cubic CaF$_{2}$ (Fm$\bar{3}$m) was studied in AFQMC, where its average volume per atom equals 13.5 Å^3/atom. Measurements on it find a volume of 13.59 Å³/atom (298 K, diffraction).
rhombohedral Sr$_{3}$CdIn$_{6}$O$_{12}$Te (R3m) was studied in r²SCAN+D3(BJ)-ATM (remark: doubtful: it includes the strain energy of another functional's geometry), where its mixing energy relative to Sr$_{4}$In$_{6}$O$_{12}$Te and Cd$_{4}$In$_{6}$O$_{12}$Te in the I$\bar{4}$3m structure equals -3.465 meV/atom.
Within r2SCAN meta-GGA, cubic MgIn$_{2}$Se$_{4}$ (Fd$\bar{3}$m) is found to have a total (electronic + ionic) dielectric constant of 12.8.
tetragonal ZrNiSi$_{2}$ (P4/nmm) was studied in PET-OMAD-S (machine-learned potential), where its compression modulus equals 137 GPa.